BT2 (space group C2, #5) by r²SCAN -> cell volume per atom 12.8 Å³/atom [experimental value: volume 12.70 Å³/atom (293 K, diffraction)]
LiScRuTe (space group F-43m, #216) by r²SCAN -> total magnetic moment per atom 0.00 μ_B/atom
cubic Y2O3 (space group Ia-3) by r2SCAN0 -> calculated minimum direct energy gap 6.76 eV, calculated band-gap energy (incl. SOC) 6.72 eV, D_calc 5.08 g/cm³ [experimental value: band gap 5.6 eV (approximate value), band gap 5.6 eV (approximate), density 5061 kg/m³ (single crystal, 300 K)]
Ac4FeAl3O12 (space group R-3m, #166) by r2SCAN+U -> total magnetic moment per atom 0.00 μ_B/atom